compound, symmetry, system, method, remark, result, measured
c-Zr3N4, I-43d, "substitutional Rh impurity at the Zr site (Rh_{Zr}), 1 in 12", HSE06, -, calculated largest spacing between adjacent energy levels near the Fermi level 1.365 eV; calculated HOMO-LUMO gap 0.000 eV, "undoped Zr3N4 (cubic Th3P4 type, I-43d): band gap = 1.6 eV (direct; spectroscopy combined with theory, soft X-ray spectroscopy)"
orthorhombic AlB4N5, Imm2, "neutral Al vacancy (V_{Al}), 50-atom cell", DD-r²SCANH, -, calculated largest spacing between adjacent energy levels near the Fermi level 3.242 eV; calculated HOMO-LUMO gap 1.474 eV; cell spin magnetic moment 1 μB; maximum atom-resolved spin moment 0.316 μB, -
orthorhombic CuBSSe, I212121, "substitutional P impurity at the S site (P_{S}), 1 in 8", MS1, -, calculated largest spacing between adjacent energy levels near the Fermi level 1.527 eV; calculated HOMO-LUMO gap 0.136 eV, -
orthorhombic CsMg2Zn2As3, Pmmm, "substitutional Li impurity at the Zn site (Li_{Zn}), 1 in 8", r²SCAN, -, calculated largest spacing between adjacent energy levels near the Fermi level 1.329 eV; calculated HOMO-LUMO gap 0.000 eV, -
triclinic BiSb5Se6Te3, P1, "neutral Se vacancy (V_{Se}) (site 6 of 6), 30-atom cell", HSE06+D3(BJ), -, calculated largest spacing between adjacent energy levels near the Fermi level 0.514 eV; calculated HOMO-LUMO gap 0.514 eV, -
PbCd4S3Se2, C2/m, "Zn substituting for Cd (next to 3 S and 3 Se), 1 in 12", mBEEF, -, calculated largest spacing between adjacent energy levels near the Fermi level 0.890 eV; calculated HOMO-LUMO gap 0.890 eV, -
tetragonal SrTiO3, I4/mcm, "substitutional Co impurity at the Ti site (Co_{Ti}), 1 in 8", DD-PBE0, "doubtful: the run may have ended in a false, metastable or unconverged electronic or spin state", calculated largest spacing between adjacent energy levels near the Fermi level 1.331 eV; calculated HOMO-LUMO gap 1.331 eV; cell spin magnetic moment 1 μB; maximum atom-resolved spin moment 0.987 μB, "undoped SrTiO3 (perovskite, I4/mcm): band gap = 3.26 eV (single crystal, 3 K, optical absorption)"
tetragonal Cd5SeTe4, I-4m2, "neutral Se on the Te site (Se_{Te}) (site 2 of 2), 30-atom cell", DD-RSH-CAM, -, calculated largest spacing between adjacent energy levels near the Fermi level 1.440 eV; calculated HOMO-LUMO gap 1.440 eV, "undoped Cd5SeTe4 (alloy, F-43m): band gap = 1.43 eV (photoluminescence)"